Computed values

Within r²SCAN, Fe (R-3m) is found to have a density of 9.379 g/cm³, a mean distance to the nearest neighbour of 2.371 Å, a lattice constant a of 2.428 Å, a lattice constant c of 17.43 Å and a mean distance from the Fe site to its 12 nearest neighbours of 2.409 Å. In the lab, Fe (Im-3m) shows a density of 7870 kg/m³ (at STP).
InBiTe₂ (C2/c) was studied in r²SCAN, where its density equals 6.910 g/cm³, its mean distance to the nearest neighbour equals 2.943 Å, its lattice constant a equals 19.10 Å, its lattice constant b equals 4.125 Å, its lattice constant c equals 7.287 Å and its β of the conventional cell equals 104.2 °.
Within r²SCAN, Sc₈Mn₃SnN₂ (Amm2) is found to have a density of 3.995 g/cm³, a mean distance to the nearest neighbour of 2.435 Å, a lattice constant a of 6.108 Å, a lattice constant b of 6.106 Å, a lattice constant c of 14.96 Å and a mean distance from the Mn site to its 9 nearest neighbours of 3.060 Å.
MgNi₂Al (P6₃/mmc) was studied in r²SCAN, where its density equals 5.078 g/cm³, its mean distance to the nearest neighbour equals 2.445 Å, its lattice constant a equals 4.039 Å, its lattice constant c equals 7.809 Å and its shortest distance from Ni to another atom equals 2.408 Å.
Within r²SCAN, Mn₂Fe₃Zn₃ (Pmmm) is found to have a density of 7.619 g/cm³, a mean distance to the nearest neighbour of 2.582 Å, a lattice constant a of 3.563 Å, a lattice constant b of 3.736 Å, a lattice constant c of 7.754 Å and a mean distance from the Zn site to its 12 nearest neighbours of 2.638 Å.
Within GGA-PBEsol, SnPd (Pnma) is found to have a density of 9.861 g/cm³, a mean distance to the nearest neighbour of 2.657 Å, a lattice constant a of 6.152 Å, a lattice constant b of 3.903 Å, a lattice constant c of 6.315 Å and a mean distance from the Sn site to its 7 nearest neighbours of 2.800 Å. Measurements on it find a = 6.13, b = 3.87, c = 6.32 Å (diffraction, on the paper's own axes).
TaAl₂O₄ (Imma) was studied in r²SCAN, where its density equals 6.979 g/cm³, its mean distance to the nearest neighbour equals 1.875 Å, its lattice constant a equals 5.474 Å, its lattice constant b equals 6.088 Å, its lattice constant c equals 8.536 Å and its mean distance from the Al site to its first shell of neighbours equals 1.909 Å.
CoCu₅ (P4/mmm) was studied in GGA-PBEsol, where its density equals 9.309 g/cm³, its mean distance to the nearest neighbour equals 2.488 Å, its lattice constant a equals 2.488 Å, its lattice constant c equals 10.85 Å and its mean distance from the Cu site to its 12 nearest neighbours equals 2.513 Å.
Sb₃GaS₄Te₂ (Cm) was studied in r²SCAN, where its density equals 3.989 g/cm³, its mean distance to the nearest neighbour equals 2.472 Å, its lattice constant a equals 12.65 Å, its lattice constant b equals 3.736 Å, its lattice constant c equals 15.41 Å and its β of the conventional cell equals 110.7 °.
MgCoNi₃O₈ (R-3m) was studied in GGA-PBEsol, where its density equals 4.941 g/cm³, its mean distance to the nearest neighbour equals 1.897 Å, its lattice constant a equals 5.578 Å, its lattice constant c equals 14.49 Å and its mean distance from the Mg site to its 6 nearest neighbours equals 2.137 Å.
ordered Ba₁.₅Sr₀.₅RhO₄ (P-3m1) was studied in r²SCAN, where its density equals 5.732 g/cm³, its mean distance to the nearest neighbour equals 2.093 Å, its lattice constant a equals 5.941 Å, its lattice constant c equals 7.898 Å and its mean distance from the Sr site to its 6 nearest neighbours equals 2.361 Å.
Hf₂TeSeH₂Br₂ (Pm) was studied in HSE06+D3, where its density equals 7.572 g/cm³, its mean distance to the nearest neighbour equals 2.403 Å, its lattice constant a equals 6.194 Å, its lattice constant b equals 3.585 Å, its lattice constant c equals 7.453 Å and its β of the conventional cell equals 106.1 °.
CaCuAuSn₂ (P-1) was studied in r²SCAN, where its density equals 7.839 g/cm³, its mean distance to the nearest neighbour equals 2.733 Å, its lattice constant a equals 4.941 Å, its lattice constant b equals 8.788 Å and its lattice constant c equals 10.57 Å.
Within r²SCAN, CaTeO₃ (P2₁/c) is found to have a density of 4.657 g/cm³, a mean distance to the nearest neighbour of 1.978 Å, a lattice constant a of 6.509 Å, a lattice constant b of 6.955 Å, a lattice constant c of 8.530 Å and a β of the conventional cell of 127.2 °.
Within r²SCAN, BaBiPS4 (C2/m) is found to have a density of 4.556 g/cm³, a mean distance to the nearest neighbour of 2.371 Å, a lattice constant a of 14.45 Å, a lattice constant b of 6.611 Å, a lattice constant c of 7.865 Å and a β of the conventional cell of 101.3 °.
Within r²SCAN, ordered Ba₀.₅Sr₀.₅Ga (P-1) (P-1 configuration, 67% heteroatomic pairs) (remark: doubtful: the cells may differ in a second way, such as a distortion that only some of them made, so their differences needn't come from the stated change) is found to have a density of 4.101 g/cm³.
Within r2SCAN+rVV10, MoS2 (R-3m) is found to have a density of 4.529 g/cm³, a mean distance to the nearest neighbour of 2.418 Å, a lattice constant a of 3.194 Å, a lattice constant c of 19.93 Å and a mean distance from the Mo site to its 6 nearest neighbours of 2.418 Å. In the lab, MoS2 (hexagonal, molybdenite, P63/mmc) shows a density of 5.06 g/cm³ (288 K).
Na₂PbBr₄ (C2/m) was studied in HSE, where its density equals 4.029 g/cm³, its mean distance to the nearest neighbour equals 2.968 Å, its lattice constant a equals 14.60 Å, its lattice constant b equals 4.215 Å, its lattice constant c equals 9.448 Å and its β of the conventional cell equals 125.7 °.
Ga₅N₂AsSb₂ (I-4m2) was studied in r²SCAN, where its density equals 5.872 g/cm³, its mean distance to the nearest neighbour equals 2.265 Å, its lattice constant a equals 3.780 Å, its lattice constant c equals 27.52 Å and its mean distance from the N site to its 4 nearest neighbours equals 2.106 Å.
Within r2SCAN+D3(BJ), C₄H₄I₂HgN₂ (C2/c) is found to have a density of 4.068 g/cm³, a mean distance to the nearest neighbour of 1.494 Å, a lattice constant a of 10.57 Å, a lattice constant b of 13.82 Å, a lattice constant c of 7.811 Å and a β of the conventional cell of 130.1 °.
Y3CoGaS7 (P63) was studied in GGA-PBEsol, where its density equals 4.453 g/cm³, its mean distance to the nearest neighbour equals 2.394 Å, its lattice constant a equals 9.380 Å, its lattice constant c equals 6.066 Å and its mean distance from the Ga site to its 4 nearest neighbours equals 2.249 Å. Measurements on it find a = 9.547 Å (powder XRD).
K₄AuI₂Cl (P-1) was studied in r²SCAN, where its density equals 3.372 g/cm³, its mean distance to the nearest neighbour equals 3.341 Å, its lattice constant a equals 9.610 Å, its lattice constant b equals 9.625 Å, its lattice constant c equals 9.646 Å and its mean distance from the K site to its 6 nearest neighbours equals 3.409 Å.
Hf₅Fe₄Au (P4/mmm) was studied in GGA-PBEsol, where its density equals 13.91 g/cm³, its mean distance to the nearest neighbour equals 2.706 Å, its lattice constant a equals 3.082 Å, its lattice constant c equals 16.50 Å and its mean distance from the Hf site to its first shell of neighbours equals 2.680 Å.
K2Sb2TeSe3 (P1) was studied in HSE, where its density equals 3.936 g/cm³, its mean distance to the nearest neighbour equals 2.780 Å, its lattice constant a equals 6.625 Å, its lattice constant b equals 6.931 Å, its lattice constant c equals 7.362 Å and its mean distance from the K site to its 6 nearest neighbours equals 3.449 Å.